Simulation summary

Compound & Space group & System & Functional & Remark & Result & experiment \\
\hline
trititanium aluminide & P6_3/mmc & - & r²SCAN+DMFT at 600 K with a fixed double counting & - & magnetic ions' share of the states at the poorer edge of the gap by DMFT, taken as 0 if there is no gap or a wide band sets it 0.00 % & - \\
InSb3Se6 & P2_1/m & - & r²SCAN+rVV10 & - & density 5.67 g/cm³; energy above competing phases 32 meV/atom; cohesive energy 3.08 eV/atom & - \\
(114)-oriented CuAuSn surface & I4/mmm & - & r2SCAN & - & surface energy 0.9 J/m2 & - \\
Na6PbO5 & I4mm & - & r2SCAN & - & formation energy -1.4 eV/atom & - \\
CoSeO3·H2O & P21/c & - & r²SCAN+U+rVV10 & - & density 3.93 g/cm³; energy above competing phases 8 meV/atom & - \\
Ba2Mg(BO3)2 & R-3m & - & r2SCAN & - & shear modulus 27 GPa; Young's modulus 74 GPa & - \\
Na2Ti3O7 & P21/m & - & r2SCAN & - & density 3.46 g/cm³; energy above competing phases 8 meV/atom; cohesive energy 6.03 eV/atom & density = 3.425 g/cm³ (298 K) \\
δ-molybdenum mononitride & P6_3mc & - & r2SCAN & - & net magnetic moment 0.0 μB/atom & - \\
GaAl2N3 & Cmc21 & - & a learned potential, quasi-harmonic to first order, on a structure that the potential relaxed and DFT didn't & - & mean linear thermal expansion at 300 K by a learned potential 3.2 10⁻⁶/K; mean linear thermal expansion from 300 to 1000 K by a learned potential 5.0 10⁻⁶/K; mean Grüneisen parameter at 300 K by a learned potential 0.81; thermal pressure coefficient at 300 K by a learned potential 1.96 MPa/K; thermal expansion along a at 300 K by a learned potential 3.4 10⁻⁶/K; thermal expansion along b at 300 K by a learned potential 3.4 10⁻⁶/K & - \\
(001)-oriented BaMg2O3 surface & Immm & - & r2SCAN & - & surface energy 0.9 J/m2 & - \\
Th3Si4 & Immm & (001) surface & r2SCAN & - & work function 2.6 eV & - \\
Li3Sc5Se8 & R-3m & - & r²SCAN+rVV10 & - & bulk modulus 65 GPa & - \\
K4Mg3H10 & I4/mmm & - & r²SCAN+rVV10 & - & density 1.71 g/cm³; energy above competing phases 0 meV/atom; cohesive energy 2.29 eV/atom & - \\
CaZr2O5 & C2/c & spin polarization neglected & r2SCAN & - & density 4.83 g/cm³; cohesive energy 7.00 eV/atom & - \\
(210)-oriented Fe3NiSi surface & P2_13 & - & r2SCAN & - & surface energy 2.4 J/m2 & - \\
CsMnCrF6 & Imma & - & r²SCAN+U & - & bulk modulus 51 GPa & - \\
monoclinic Y2O3 & C2/m & - & G0W0 with the Bethe-Salpeter equation (from r²SCAN) & estimated for the indirect exciton, with the direct one at 5.71 eV & calculated optical gap by G0W0 and the Bethe-Salpeter equation 5.50 eV & Y2O3 (Ia-3): band gap = 5.7 eV \\
magnesium orthosilicate & P-3m1 & - & r2SCAN & - & calculated band gap 5.6 eV & Mg2SiO4 (Pnma): optical gap = 8.4 eV (optical absorption and reflectivity) \\
BaSr7MnTi7O24 & R3m & - & r2SCAN & - & net magnetic moment 0.0 μB/atom & - \\
vanadium diarsenide & C2/m & - & the RPA on a reaction (on r²SCAN's orbitals, with some energies from r²SCAN) & from its rivals & energy given off on taking up N2 by the RPA 1.93 eV per molecule & - \\
(131)-oriented ScNi4Si surface & Cmmm & spin polarization neglected & r2SCAN & - & surface energy 2.1 J/m2 & - \\
(100)-oriented Ti3Mo2Si3 surface & Amm2 & - & r2SCAN & - & surface energy 1.9 J/m2 & - \\
antifluorite potassium telluride & - & - & diffusion Monte Carlo on cohesion (with LDA's fixed nodes) & - & cohesive energy by diffusion Monte Carlo 2.68 eV per atom & cohesive energy = 2.52 eV per atom (heats of formation) \\
Nd2(CN2)3 & R-3c & - & r2SCAN & - & formation energy -0.8 eV/atom & - \\